First-principles data

| Formula | Symmetry | System | Method | Remark | Result | experiment |
|---|---|---|---|---|---|---|
| trigonal PbGe2C | P3m1 | at 2 GPa | rev-vdW-DF2 | - | lattice constant a 3.227 Å; lattice constant c 8.464 Å; density 7.928 g/cm³; mean distance to the nearest neighbour 2.233 Å; shortest distance from C to its first shell of neighbours 1.950 Å; longest distance from C to its first shell of neighbours 1.950 Å | - |
| hexagonal ordered Hf0.5Zr0.5Ni3 | P-6m2 | +1% uniaxial strain along [11-20] | DFT (PBE) | - | lattice constant a 5.298 Å; lattice constant c 4.291 Å; density 9.835 g/cm³; mean distance to the nearest neighbour 2.530 Å; shortest distance from Ni to its first shell of neighbours 2.484 Å; longest distance from Ni to its first shell of neighbours 2.856 Å | - |
| rhombohedral ScBi2FeO6 | R3 | +0.75% uniaxial strain along [0001] | DFT (PBEsol) | not the ground state | lattice constant a 5.634 Å; lattice constant c 14.18 Å; density 7.860 g/cm³; mean distance to the nearest neighbour 2.054 Å; shortest distance from Fe to its first shell of neighbours 1.951 Å; longest distance from Fe to its first shell of neighbours 2.150 Å | - |
| trigonal Mn2PI | P3m1 | - | DFT (PBEsol) | not the ground state | lattice constant a 3.737 Å; lattice constant c 7.517 Å; density 4.890 g/cm³; mean distance to the nearest neighbour 2.396 Å | - |
| rhombohedral ordered Ga0.2Al0.8As0.8Sb0.2 | R3m | -2.4% biaxial strain in the (0001) plane | DFT (PBE) | - | lattice constant a 4.030 Å; lattice constant c 51.20 Å; density 4.148 g/cm³; mean distance to the nearest neighbour 2.483 Å; shortest distance from Sb to its first shell of neighbours 2.578 Å; longest distance from Sb to its first shell of neighbours 2.674 Å | - |
| orthorhombic Cs2PbO3 | Cmc21 | - | DFT (PBEsol) | - | lattice constant a 11.32 Å; lattice constant b 7.720 Å; lattice constant c 6.088 Å; density 6.505 g/cm³; mean distance to the nearest neighbour 2.389 Å; shortest distance from Cs to its first shell of neighbours 2.929 Å | a = 11.32, b = 7.84, c = 6.05 Å (on the paper's own axes) |
| hexagonal HgSnS2 | P-6m2 | - | rev-vdW-DF2 | - | lattice constant a 4.118 Å; lattice constant c 16.62 Å; density 5.218 g/cm³; mean distance to the nearest neighbour 2.567 Å | - |
| orthorhombic TaWMo2P4 | Pmm2 | - | DFT (PBE) | - | lattice constant a 3.260 Å; lattice constant b 6.470 Å; lattice constant c 11.31 Å; density 9.477 g/cm³; mean distance to the nearest neighbour 2.473 Å | - |
| hexagonal Sc2Cd2CP2 | P-6m2 | - | DFT (PBE) | - | lattice constant a 3.872 Å; lattice constant c 10.52 Å; density 4.728 g/cm³; mean distance to the nearest neighbour 2.425 Å | - |
| NbW2S5Se | - | two-dimensional (2D) nanosheet, -3% uniaxial strain along a shortest lattice vector | DFT (PBE) | - | lattice constant a 3.175 Å; lattice constant b 17.13 Å; mean distance to the nearest neighbour 2.432 Å; height between the outermost atoms 3.320 Å; shortest distance from S to its first shell of neighbours 2.406 Å; longest distance from S to its first shell of neighbours 2.491 Å | - |
| tetragonal ZnNiPCl | I-4m2 | at 1.5 GPa | DFT (PBE) | - | lattice constant a 4.603 Å; lattice constant c 12.65 Å; density 4.720 g/cm³; mean distance to the nearest neighbour 2.346 Å; shortest distance from Zn to its first shell of neighbours 2.325 Å; longest distance from Zn to its first shell of neighbours 2.723 Å | - |
| TaNbAsBi | Imm2 | at 7.5 GPa | DFT (PBE) | - | lattice constant a 3.625 Å; lattice constant b 3.556 Å; lattice constant c 12.04 Å; density 11.94 g/cm³; mean distance to the nearest neighbour 2.655 Å; mean distance from the Bi site to its 6 nearest neighbours 2.811 Å | - |
| rhombohedral TiNbCSi | R3m | - | DFT (PBEsol) | - | lattice constant a 3.049 Å; lattice constant c 19.84 Å; density 5.640 g/cm³; mean distance to the nearest neighbour 2.271 Å | - |
| monoclinic PbGe3Si2N8 | Pm | -3.6% uniaxial strain along [010] | DFT (PBE) | - | lattice constant a 8.055 Å; lattice constant b 2.996 Å; lattice constant c 8.184 Å; density 5.645 g/cm³; mean distance to the nearest neighbour 1.808 Å; shortest distance from Pb to its first shell of neighbours 2.088 Å | - |
| trigonal ScGe2GaTe5 | P3m1 | +1% biaxial strain in the (0001) plane | rVV10 | - | lattice constant a 4.218 Å; lattice constant c 17.33 Å; density 5.585 g/cm³; mean distance to the nearest neighbour 2.882 Å; shortest distance from Sc to its first shell of neighbours 2.923 Å; longest distance from Sc to its first shell of neighbours 2.995 Å | - |
| rhombohedral AlCu | R-3m | - | DFT (PBEsol) | - | lattice constant a 2.749 Å; lattice constant c 12.21 Å; density 5.641 g/cm³; mean distance to the nearest neighbour 2.581 Å | AlCu (body-centered orthorhombic): density 5.13 g/cm³ |
| hexagonal GaN | - | - | DFT (PBEsol) | - | lattice constant a 3.182 Å; lattice constant c 5.184 Å; density 6.120 g/cm³; mean distance to the nearest neighbour 1.945 Å; shortest distance from Ga to its first shell of neighbours 1.945 Å; longest distance from Ga to its first shell of neighbours 1.952 Å | a = 3.19, c = 5.18 Å (hexagonal), density 6.15 g/cm³ (wurtzite) |
| tetragonal Mg6Zn2CN | P4/mmm | - | DFT (PBE) | - | lattice constant a 4.350 Å; lattice constant c 8.710 Å; density 3.049 g/cm³; mean distance to the nearest neighbour 2.339 Å; shortest distance from N to its first shell of neighbours 2.148 Å; longest distance from N to its first shell of neighbours 2.175 Å | - |
| trigonal CoPt3Al6 | P3m1 | +2.4% biaxial strain in the (0001) plane | DFT (PBEsol) | - | lattice constant a 4.239 Å; lattice constant c 10.11 Å; density 8.508 g/cm³; mean distance to the nearest neighbour 2.478 Å; shortest distance from Co to its first shell of neighbours 2.387 Å; longest distance from Co to its first shell of neighbours 2.879 Å | - |
| rhombohedral PdCo3 | R-3m | -2.25% biaxial strain in the (0001) plane | DFT (PBE) | - | lattice constant a 2.537 Å; lattice constant c 25.41 Å; density 9.962 g/cm³; mean distance to the nearest neighbour 2.485 Å; shortest distance from Pd to its first shell of neighbours 2.537 Å; longest distance from Pd to its first shell of neighbours 2.684 Å | - |
| Mg3Zn5S4Se4 | Pm | - | DFT (PBEsol) | - | lattice constant a 9.450 Å; lattice constant b 3.953 Å; lattice constant c 9.454 Å; density 3.973 g/cm³; mean distance to the nearest neighbour 2.385 Å; β of the conventional cell 92.90 ° | - |
| trigonal AlBN2 | P3m1 | at 20 GPa | DFT (PBE) | - | lattice constant a 2.786 Å; lattice constant c 9.215 Å; density 3.528 g/cm³; mean distance to the nearest neighbour 1.633 Å; shortest distance from B to its first shell of neighbours 1.500 Å; longest distance from B to its first shell of neighbours 1.686 Å | - |
| rhombohedral ordered LiTa0.5Nb0.5O3 | R3 | +1.6% uniaxial strain along [0001] | DFT (PBE) | - | lattice constant a 5.168 Å; lattice constant c 14.18 Å; density 5.828 g/cm³; mean distance to the nearest neighbour 1.939 Å; shortest distance from Ta to its first shell of neighbours 1.910 Å; longest distance from Ta to its first shell of neighbours 2.128 Å | - |
| Sr2PbSnO6 | I4/m | at 6 GPa | DFT (r2SCAN) | - | lattice constant a 5.685 Å; lattice constant c 8.370 Å; density 7.331 g/cm³; mean distance to the nearest neighbour 2.150 Å; mean distance from the Pb site to its 6 nearest neighbours 2.130 Å | - |
| AlB7P8 | P-6m2 | at 2 GPa | PBE+D3(BJ) | - | lattice constant a 6.572 Å; lattice constant c 6.506 Å; density 2.392 g/cm³; mean distance to the nearest neighbour 1.877 Å; shortest distance from Al to its first shell of neighbours 2.101 Å; longest distance from Al to its first shell of neighbours 2.101 Å | - |
| monoclinic RuCo3PdSi10 | Cm | at 12 GPa | DFT (r2SCAN) | - | lattice constant a 12.23 Å; lattice constant b 3.672 Å; lattice constant c 9.261 Å; density 5.797 g/cm³; mean distance to the nearest neighbour 2.248 Å; mean distance from the Pd site to its 8 nearest neighbours 2.487 Å | - |
| hexagonal HfMoN2 | P-6m2 | -2% biaxial strain in the (0001) plane | DFT (PBE) | - | lattice constant a 2.945 Å; lattice constant c 5.668 Å; density 11.80 g/cm³; mean distance to the nearest neighbour 2.185 Å; shortest distance from Hf to its first shell of neighbours 2.272 Å; longest distance from Hf to its first shell of neighbours 2.272 Å | - |
| vaterite CaCO3 (Ama2 model) | - | at 2.5 GPa | DFT (PBE) | - | lattice constant a 8.528 Å; lattice constant b 6.337 Å; lattice constant c 4.545 Å; density 2.706 g/cm³; mean distance to the nearest neighbour 1.507 Å; shortest distance from O to its first shell of neighbours 1.293 Å | CaCO3 (Ama2): a = 8.491, b = 6.391, c = 4.503 Å (diffraction, on the paper's own axes); CaCO3 (calcite, R-3c) at ambient pressure: density 2.711 g/cm³ (298 K) |
| hexagonal Er3Co5Ni6B4 | P6/mmm | - | DFT (PBE) | - | lattice constant a 4.953 Å; lattice constant c 9.970 Å | - |
| hexagonal EuGe2 | P6/mmm | +3% biaxial strain in the (0001) plane | DFT-LDA | - | lattice constant a 4.410 Å; lattice constant c 3.958 Å; density 7.405 g/cm³; mean distance to the nearest neighbour 2.772 Å; shortest distance from Eu to its first shell of neighbours 3.225 Å; longest distance from Eu to its first shell of neighbours 3.225 Å | unstrained EuGe2 (hexagonal, EuGe2 type, P-3m1): density 6.67 g/cm³ (pycnometry) |
| open-framework Si (Si24) | Cmcm | at 2 GPa | DFT (PBE) | - | lattice constant a 3.821 Å; lattice constant b 10.68 Å; lattice constant c 12.62 Å; density 2.172 g/cm³; mean distance to the nearest neighbour 2.334 Å; shortest distance from Si to its first shell of neighbours 2.331 Å | Si (Cmcm): a = 3.818, b = 10.692, c = 12.637 Å (powder X-ray diffraction, on the paper's own axes); Si (Si24, Cmcm) at ambient pressure: density 2.163 g/cm³ |
| In4S5Se | C2 | at 4 GPa | DFT (PBE) | - | lattice constant a 11.48 Å; lattice constant b 6.600 Å; lattice constant c 7.058 Å; density 5.219 g/cm³; mean distance to the nearest neighbour 2.549 Å; shortest distance from S to its first shell of neighbours 2.528 Å | - |